Simulation summary

Measurements on NiSi (Pnma) find a volume of 12.09 Å³/atom (diffraction). NiSi (P6₃/mmc) was studied in r2SCAN meta-GGA, where its cell volume per atom equals 12.5 Å^3/atom. Within r2SCAN meta-GGA, KBaLaWO6 (F-43m) is found to have a cell volume per atom of 15.9 Å^3/atom. Within optPBE-vdW, In5N3P2 (R-3m) is found to have a cell volume per atom of 16.4 Å^3/atom. Hf₂InO (R3m) was studied in DFT (PBEsol), where its cell volume per atom equals 16.4 Å^3/atom. ordered ZnSnP₁.₅As₀.₅ (C2) was studied in r2SCAN meta-GGA, where its cell volume per atom equals 23.2 Å^3/atom. Within DFT (PBEsol), ordered Al₀.₂₅In₀.₇₅P₀.₂₅As₀.₂₅Sb₀.₅ (Cm) is found to have a cell volume per atom of 29.1 Å^3/atom. Within r2SCAN meta-GGA, PdAl₂Se₄ (I-42m) is found to have a cell volume per atom of 23.9 Å^3/atom. As measured, ZnIn2Se4 (I-4) has a volume of 26.60 Å³/atom (diffraction). ZnIn2Se4 (R3m) was studied in vdW-DF-cx, where its cell volume per atom equals 26.3 Å^3/atom. K2CuBi (Cmcm) was studied in r2SCAN50+SOC, where its cell volume per atom equals 34.0 Å^3/atom. SrN3I (P21/m) was studied in PET-MAD-S 1.6+D3(BJ) (machine-learned potential), where its cell volume per atom equals 20.2 Å^3/atom. ZrTi3Si4 (Cm) (-1% uniaxial strain along [100]) was studied in DFT (PBEsol), where its cell volume per atom equals 15.2 Å^3/atom. Within DFT (PBEsol), PbSn (R-3m) is found to have a cell volume per atom of 38.1 Å^3/atom.